{"compound": "C16 NiZr2", "method": "HSE06", "formation energy [eV per atom]": -0.27, "measured": "formation enthalpy -93.5 kJ/mol (by direct synthesis calorimetry)"}